First-principles data

We ran PBEsol+DMFT on Ba1 Mn1 P2 V1 in I-4m2, tetragonal (-1.5% biaxial strain in the (001) plane) and found that its calculated VBM–CBM gap is 0.00 eV.
We ran evGW@r²SCAN on Cl3 O1 P1 in Pmn2_1, orthorhombic (at 1.5 GPa) and found that its calculated VBM–CBM gap is 9.22 eV.
We ran PBEsol on Lu1 Si1 Sm1 in I4/mmm, tetragonal and found that its calculated VBM–CBM gap is 0.00 eV.
We ran HSE06+D3(BJ) on In1 Sb1 Te3 in Cmm2, orthorhombic and found that its calculated VBM–CBM gap is 0.00 eV.
Measurements on Fe2 O5 Sr2 (Ima2) find a band gap of 2.0 eV (film, optical transmission edge). When Fe2 O5 Sr2 in Pbcm, orthorhombic (+0.8% uniaxial strain along [010]) is calculated with PBEsol, the calculated VBM–CBM gap is 0.00 eV.
We ran HISS on Ca4ZnCu5Sn2 in Amm2 and found that its calculated VBM–CBM gap is 0.00 eV.
When Cd6 S1 Te5 in C2/m, monoclinic is calculated with BEEF-vdW, the calculated VBM–CBM gap is 0.00 eV.
Experiment gives Te0.4Se0.6 (alloy, P3121) a band gap of 1.25 eV (film, transmittance and reflectance). When Se3 Te2 in Cc, monoclinic is calculated with M06-2X, the calculated VBM–CBM gap is 3.76 eV.
When Au3 Co1 in I4/mmm, tetragonal is calculated with r2SCAN (remark: not the ground state), the calculated VBM–CBM gap is 0.00 eV.
We ran HSE06 on Hf1 Se6 Ti2 in C2/m, monoclinic (-2.4% biaxial strain in the (001) plane, other dimensions held) (remark: doubtful) and found that its calculated VBM–CBM gap is 0.28 eV.
We ran GW (G0W0 from r²SCAN) on Cs3 F1 S1 in Pm-3m, cubic (on the lattice of Rb3SF) and found that its calculated VBM–CBM gap is 4.41 eV.
Experiment gives WB2 (P63/mmc) a band gap of 0 eV (metallic, no gap). When AlB2-type WB2 in P6/mmm is calculated with BLYP, the calculated VBM–CBM gap is 0.00 eV.
When C2H6O6 in P21/c is calculated with vdW-DF-C09, the calculated VBM–CBM gap is 3.76 eV.
Experimentally, unstrained AlAs (F-43m) has a band gap of 2.16 eV. When NiAs-type AlAs in P6_3/mmc, hexagonal (+2% uniaxial strain along [0001]) is calculated with HSE06, the calculated VBM–CBM gap is 0.00 eV.
As measured, C28H18N2O2 (P21/c) has an optical gap of 1.7 eV (film, UV-vis absorption edge). When C28H18N2O2 in P2_1/c, monoclinic (at 1.5 GPa) is calculated with HSE06+D3(BJ), the calculated VBM–CBM gap is 0.92 eV.
We ran PBEsol+SOC on Hf4Fe3Pt in P4/mmm and found that its calculated VBM–CBM gap is 0.00 eV.
When unstrained V3Au (A15, Pm-3n) is measured, the band gap is 0 eV (a metal, no gap). When A15 V3Au in Pm-3n (-0.75% biaxial strain in the (111) plane) is calculated with PBEsol+DMFT, the calculated VBM–CBM gap is 0.00 eV.
When Ba1 In4 Sb2 in C2/m, monoclinic is calculated with HSE06, the calculated VBM–CBM gap is 0.00 eV.
We ran DD-PBE0 on C26H18Se2 in P-1, triclinic (at 0.5 GPa) and found that its calculated VBM–CBM gap is 3.44 eV.
When Co1 Ge2 Ir1 in P2_1, monoclinic is calculated with r2SCAN, the calculated VBM–CBM gap is 0.00 eV.
As measured, Al2 Te3 (phase not stated) has a band gap of 2.5 eV. We ran PBEsol on Al2 Te3 in C2/c, monoclinic and found that its calculated VBM–CBM gap is 0.00 eV.
When Ag5 Cl1 Se2 in C2/m, monoclinic is calculated with HSE06, the calculated VBM–CBM gap is 1.79 eV.
Measurements on BeSe (F-43m) at ambient pressure find a band gap of 4.0 eV. When NiAs-type BeSe (at 8 GPa) is calculated with GW (G0W0 from r²SCAN), the calculated VBM–CBM gap is 0.98 eV.
Experiment gives Xe (fcc, Fm-3m) at ambient pressure a band gap of 9.3 eV. When Xe in P63/mmc (at 4 GPa) is calculated with HISS, the calculated VBM–CBM gap is 8.12 eV.